Calculated properties

PBEsol+SOC run on TiTaMn4 in F-43m finished: calculated band-gap energy = 0.00 eV
mBEEF run on V2Ni in I4/mcm finished: near-Fermi-level density of states (DOS, window half-width ≈ 0.2 eV) = 1.049 states/eV per atom
rev-vdW-DF2 run on TaMo3SSe7 in Pm finished: near-Fermi-level density of states (DOS, window half-width ≈ 0.4 eV) = 0.327 states/eV per atom
r²SCAN+rVV10 run on NbCo2NiSi5 in P3m1 (remark: doubtful: it includes the strain energy of another functional's geometry) finished: formation energy = -0.44 eV/atom
MACE-MPA-0 (machine-learned potential) run on chalcopyrite BeCN2 finished: formation energy = -0.49 eV/atom
DFT-r2SCAN run on Ta7Cu6 in R-3m, +0.5% biaxial strain in the (0001) plane finished: volume = 15.0 Å³ per atom
PET-MAD-S 1.6 (machine-learned potential) run on AuCu3-type YPt3 finished: volume = 17.3 Å³ per atom; vs experiment: volume = 16.84 Å³/atom (diffraction)
DFT-r2SCAN run on Sr2LaFe3O9 in P-3m1, -0.5% biaxial strain in the (0001) plane finished: volume = 11.3 Å³ per atom
AM05 run on Mg4In3Cd in P4/mmm finished: volume = 22.2 Å³ per atom
DFT-r2SCAN run on HgAsSb in P3m1 (remark: doubtful: it relaxed to a cell whose proportions differ from the given one's by over 8%; without LO-TO splitting) finished: ω_max(Γ) = 197 cm^-1
DFT-PBEsol run on Mn2Fe5Pt3 in P2/m (remark: doubtful) finished: density ρ = 13.05 g/cc, average nearest-neighbor distance ⟨d_NN⟩ = 2.514 Å, unit cell dimension a = 4.496 Å, b = 2.615 Å, lattice parameter c = 10.64 Å, cell angle beta (conventional cell) = 97.98 degrees
AM05 run on cubic Laves phase ScNi2, at 10 GPa finished: near-Fermi-level density of states (DOS, window half-width ≈ 0.2 eV) = 0.642 states/eV per atom
DFT-HSE06 run on Fr9SbAs2 in Immm finished: calculated band-gap energy = 0.35 eV
rVV10 run on C6H12N2PdS4 in P-1 finished: volume = 11.1 Å³ per atom
vdW-DF2 run on Ir3Pd5 in P4/mmm finished: volume = 16.5 Å³ per atom
SCAN run on silane in C2/c, at 8 GPa finished: median optical excitation energy = 8.498 eV
DFT-r2SCAN run on ZrMn2Zn3 in P4/mmm, -3% biaxial strain in the (001) plane finished: near-Fermi-level density of states (DOS, window half-width ≈ 0.4 eV) = 0.489 states/eV per atom, highest spin magnetic moment among all atomic sites = 3.871 μ_B, E_strain = 7.518 meV/atom, average in-plane stress (σ_xx + σ_yy)/2 (tensile > 0) = -2.340 GPa
BEEF-vdW run on SnPtSSe3 in Pm finished: VRH shear modulus G = 13.66 GPa, aggregate Young's modulus Y (VRH) = 33.50 GPa, Poisson's ratio from the Hill-averaged bulk and shear moduli = 0.226
PBEsol+DMFT run on RhSBr in P3m1 finished: calculated band-gap energy = 0.90 eV
Hartree-Fock run on SbAsTe3 in P1 finished: calculated band-gap energy = 4.17 eV
mBEEF run on TaRhCo4 in F-43m finished: near-Fermi-level density of states (DOS, window half-width ≈ 0.2 eV) = 0.968 states/eV per atom, DOS spin polarization near E_F = -53.19 %, highest spin magnetic moment among all atomic sites = 1.727 μ_B
DFT-PBEsol run on Ir6Al5Si in Cmmm finished: volume = 13.3 Å³ per atom
DFT-PBEsol run on CH3SnNO in Pnma finished: effective mass of electrons = 1.22 m0
DFT (LDA) run on Sr3Al2Cd4 in C2/m finished: volume = 25.8 Å³ per atom
DFT-HSE06 run on barium zincate in P3_121 finished: calculated band-gap energy = 3.96 eV
SCAN+rVV10 run on ZrTaRu2 in P4/mmm, +2.4% uniaxial strain along [100], other dimensions held finished: near-Fermi-level density of states (DOS, window half-width ≈ 0.2 eV) = 0.886 states/eV per atom, average Fermi velocity = 3.208 10⁵ m/s, E_strain = 13.34 meV/atom, uniaxial normal stress (compression negative) = 8.987 GPa
DFT-HSE06 run on KNaMnH6 in I-4m2 finished: highest spin magnetic moment among all atomic sites = 3.231 μ_B
DFT-r2SCAN run on ScIn2SiS2 in C2/c, at 1 GPa finished: volume = 21.7 Å³ per atom
DFT-PBEsol run on Al6NAs5 in R3 finished: formation energy = -0.49 eV/atom
DFT-r2SCAN run on B5AlN4P2 in R3, +0.5% biaxial strain in the (0001) plane finished: hole conductivity effective mass (directional harmonic mean) = 0.803 m0, E_strain = 0.855 meV/atom, average in-plane stress (σ_xx + σ_yy)/2 (tensile > 0) = 3.294 GPa
r²SCAN+D3(BJ) run on 2H-niobium disulfide, +1.5% uniaxial strain along [1-100], other dimensions held finished: near-Fermi-level density of states (DOS, window half-width ≈ 0.2 eV) = 0.911 states/eV per atom, E_strain = 2.261 meV/atom, uniaxial normal stress (compression negative) = 2.735 GPa
DFT-HSE06 run on Hg2CrAl3O8 in R-3m finished: total magnetic moment per atom = 0.21 Bohr magnetons per atom